DFT results

compound; symmetry; case; functional; volume per atom [Å^3/atom]; expt.
Sn2SSe; R-3m, rhombohedral; -; DFT (PBEsol); 25; -
KNiZrF7; Cmcm, orthorhombic; -; PBE+U; 15; -
LaScTaNbO8; P2, monoclinic; -; MACE-MPA-0 (machine-learned potential); 13; -
MnP-type NiSi; Pnma; +1.6% biaxial strain in the (001) plane; DFT (PBE); 12; unstrained NiSi (Pnma): volume = 12.10 Å³/atom (diffraction)
Hf2Al3C4; P63/mmc; -; DFT (r2SCAN); 12; -
elemental iron (Fe); Fm-3m, cubic; -; DFT (PBEsol); 10; volume = 11.58 Å³/atom (diffraction)
RuCo4Si10; I4/mmm, tetragonal; -; MACE-MPA-0 (machine-learned potential); 13; -
La4BiSb3; Pm-3m, cubic; -; r²SCAN+SOC; 36; -
InGaAsBi; Pmm2; -2.4% biaxial strain in the (100) plane; PET-MAD-S 1.6 (machine-learned potential); 29; -
CrVO4; Cmmm; -; DFT (PBE); 10; CrVO4 (Cmcm): volume = 11.38 Å³/atom (diffraction)
Zr3Al3C5; P63/mmc, hexagonal; -; PET-MAD-S 1.6 (machine-learned potential); 12; -
HfCo6Ge6; P6/mmm, hexagonal; -; DFT (PBE); 13; -
gold dioxide (AuO2); Fmmm, orthorhombic; biaxially strained by +3% in the (001) plane; r²SCAN+rVV10; 16; -
niobium(IV) sulfide (NbS2); R-3m, rhombohedral; -; rev-vdW-DF2; 20; -
Sr2NbSnO6; P4/mmm; -; DFT (PBEsol); 13; -
HfZrTi2Nb2N6; P3m1, trigonal; biaxially strained by +2.4% in the (0001) plane; DFT (PBEsol); 11; -
KNCO; R3m, rhombohedral; -; DFT (PBEsol); 20; -
HfWO4; Pc, monoclinic; biaxially strained by +0.5% in the (001) plane; DFT (PBE); 11; -
SnSi4; C2, monoclinic; -; DFT (PBEsol); 22; -
hafnium zirconate (HfZrO4); Pc, monoclinic; biaxially strained by -2.4% in the (001) plane; DFT (r2SCAN); 11; -
rock-salt barium monoselenide; Fm-3m, cubic; biaxially strained by -0.75% in the (001) plane; DFT (PBE); 37; unstrained BaSe (Fm-3m): volume = 35.94 Å³/atom (diffraction)
Ta2CrC3; C2/m, monoclinic; -; DFT (PBEsol); 10; -
Ca5Zn2O7; C2/m; -; SevenNet-l3i5 (machine-learned potential); 13; -
CsLiAg2Cl6; I-4m2, tetragonal; at 1.5 gigapascals; DFT (PBEsol); 24; -
cubic boron monophosphide; -; -; WC; 12; volume = 11.77 Å³/atom (diffraction)
Hf3Zr2N5; R-3m; -1.5% biaxial strain in the (0001) plane; MACE-MPA-0 (machine-learned potential); 12; -
RuNiAl2; P4/mmm; -; MACE-MPA-0 (machine-learned potential); 13; -
Cu2In3Sn; Amm2, orthorhombic; at 3 gigapascals; DFT (r2SCAN); 20; -
Ga2NP; P-4m2, tetragonal; -3.6% [100] uniaxial strain; optB88-vdW; 16; -
TiNbCSi; R3m, rhombohedral; -; DFT (PBE); 14; -
1T-hafnium(IV) sulfide; P-3m1, trigonal; biaxially strained by -2% in the (0001) plane; DFT (LDA); 20; -
tellurium(VI) oxide (TeO3); R-3c, rhombohedral; biaxially strained by -1.5% in the (0001) plane; DFT (PBEsol); 11; unstrained TeO3 (R-3c): volume = 11.35 Å³/atom (diffraction)